{"formula": "TiPtS2Se2", "sg": "C2/m", "xc": "r2SCAN+rVV10", "remark": "without LO-TO splitting", "highest optical phonon frequency at Γ [1/cm]": 332}
{"formula": "Ca2GeTe2F2", "sg": "P-4m2", "xc": "r2SCAN meta-GGA", "lowest Γ-point phonon frequency excluding acoustic modes (imaginary reported as negative) [1/cm]": 30.62}
{"formula": "PdAuAgIn", "sg": "P42/mmc", "xc": "DFT (PBEsol)", "atomic volume [Å^3/atom]": 16.9}
{"formula": "Ir3Ni3Ge2Si", "sg": "P-62m", "xc": "DFT (PBEsol)", "density of states within about 0.2 eV of the Fermi energy [states/eV per atom]": 0.560, "shear modulus (VRH average) [GPa]": 63.81, "polycrystalline Young's modulus (Hill) [GPa]": 176.1, "C11 [GPa]": 304.0, "C12 [GPa]": 214.4, "C13 [GPa]": 205.2}
{"formula": "cubic gallium(III) antimonide", "xc": "PET-MAD-S 1.6 (machine-learned potential)", "remark": "without LO-TO splitting", "highest optical phonon frequency at Γ [1/cm]": 221, "observed": "highest zone-centre phonon = 226 cm⁻¹ (by Raman scattering, on a bulk sample)"}
{"formula": "K3Lu3Se2S4", "sg": "C2/m", "xc": "r2SCAN meta-GGA", "atomic volume [Å^3/atom]": 26.1}
{"formula": "thortveitite-type indium pyrosilicate", "xc": "SCAN", "remark": "doubtful: it includes the strain energy of another functional's geometry", "formation enthalpy [eV per atom]": -2.56}
{"formula": "AuAlS2", "sg": "C2/c", "case": "-1.5% isotropic strain within the (001) plane", "xc": "r2SCAN meta-GGA", "strain energy [meV atom⁻¹]": 3.469, "average in-plane normal stress (+ tensile, − compressive) [GPa]": -1.934}
{"formula": "TiCd2Sn", "sg": "P4/mmm", "xc": "DFT-LDA", "atomic volume [Å^3/atom]": 18.7}
{"formula": "V2STe3", "sg": "P-3m1", "xc": "DFT-LDA", "remark": "doubtful: it includes the strain energy of another functional's geometry", "formation enthalpy [eV per atom]": -0.44}
{"formula": "K2TlGaSe6", "sg": "Cm", "xc": "TPSS", "remark": "doubtful: it includes the strain energy of another functional's geometry", "E_mix (ref. KTlSe3 and KGaSe3, both Cmc21) [meV atom⁻¹]": 63.57}
{"formula": "SrCa2P2", "sg": "P-3m1", "xc": "r2SCAN meta-GGA", "atomic volume [Å^3/atom]": 28.7}
{"formula": "Rb2PdTeSe", "sg": "Imm2", "xc": "DFT-LDA", "formation enthalpy [eV per atom]": -0.86}
{"formula": "Ca2MgNP", "sg": "P4/mmm", "xc": "r2SCAN meta-GGA", "atomic volume [Å^3/atom]": 18.7}
{"formula": "NbNi2", "sg": "Immm", "case": "+2.4% biaxial strain in the (001) plane", "xc": "vdW-DF-cx", "remark": "doubtful: the differences between the cells may be largely numerical noise or rounding; without LO-TO splitting", "highest optical phonon frequency at Γ [1/cm]": 244}
{"formula": "ZrVRu2", "sg": "Fm-3m", "xc": "optB88-vdW", "density of states within about 0.2 eV of the Fermi energy [states/eV per atom]": 1.350, "mean magnitude of the group velocity on the Fermi surface [10⁵ m/s]": 2.220}
{"formula": "stannite CZGeSe", "sg": "I-42m", "xc": "mBJ", "computed smallest direct gap [eV]": 0.466, "observed": "Cu2ZnGeSe4 (I-4): band gap = 1.38 eV (powder, diffuse reflectance)"}
{"formula": "LaRh2Cu4", "sg": "I4/mmm", "xc": "DFT (PBEsol)", "C33 [GPa]": 246.8, "C44 [GPa]": 44.65, "ν (Hill average)": 0.353, "speed of sound (longitudinal, polycrystalline) [km/s]": 4.784, "aggregate shear-wave velocity VS [km/s]": 2.281, "θD from elastic constants [K]": 311.0}
{"formula": "MgZr4Zn", "sg": "P4/mmm", "xc": "HSE06 hybrid DFT", "lowest Γ-point phonon frequency excluding acoustic modes (imaginary reported as negative) [1/cm]": 84.27}
{"formula": "CuAu2In", "sg": "P4/mmm", "xc": "HSEsol", "density of states within about 0.2 eV of the Fermi energy [states/eV per atom]": 0.237, "mean magnitude of the group velocity on the Fermi surface [10⁵ m/s]": 13.79}
{"formula": "MoZn8", "sg": "I4/mmm", "xc": "PET-OMat-S (machine-learned potential)", "atomic volume [Å^3/atom]": 14.7}
{"formula": "LiSr2O6I", "sg": "R-3", "xc": "SevenNet-l3i5+D3(BJ) (machine-learned potential)", "lowest Γ-point phonon frequency excluding acoustic modes (imaginary reported as negative) [1/cm]": 29.69}
{"formula": "ScAuGe", "sg": "F-43m", "case": "+0.8% uniaxial strain along [111]", "xc": "GW (G0W0@HSE06)", "computed bandgap energy [eV]": 0.43}
{"formula": "MoPt4", "sg": "I4/m", "xc": "DFT (PBEsol)", "atomic volume [Å^3/atom]": 14.9}
{"formula": "MgCu2SiS2Se2", "sg": "Fmm2", "xc": "DFT (PBEsol)", "computed smallest direct gap [eV]": 1.215}
{"formula": "Li3Cl2At", "sg": "Imm2", "case": "-2.4% isotropic strain within the (001) plane", "xc": "HISS", "computed smallest direct gap [eV]": 4.426}
{"formula": "BC8 elemental silicon", "case": "P = 6 GPa", "xc": "GFN1-xTB (tight binding)", "lowest Γ-point phonon frequency excluding acoustic modes (imaginary reported as negative) [1/cm]": 129.5}
{"formula": "Hg4S3Se", "sg": "Cm", "xc": "DFT-LDA", "remark": "doubtful: it includes the strain energy of another functional's geometry", "formation enthalpy [eV per atom]": -0.22}
{"formula": "YN2", "sg": "C2/c", "xc": "r2SCAN meta-GGA", "atomic volume [Å^3/atom]": 12.6}
{"formula": "CaCuGaAl2", "sg": "I4mm", "xc": "DFT (PBEsol)", "formation enthalpy [eV per atom]": -0.40}
{"formula": "VMoSi", "sg": "Ima2", "xc": "r2SCAN meta-GGA", "atomic volume [Å^3/atom]": 13.8}
{"formula": "K2GeSnBi2", "sg": "P3m1", "xc": "r2SCAN meta-GGA", "lowest Γ-point phonon frequency excluding acoustic modes (imaginary reported as negative) [1/cm]": 27.89}